Compound, Space group, System, Method, Calculated band gap Eg [eV], experiment
Ti3Se4, No. 12, 2 GPa, GGA-PBEsol, 0.00, "Ti3Se4 (C2/m) at ambient pressure: band gap = 0 eV (metallic, no gap)"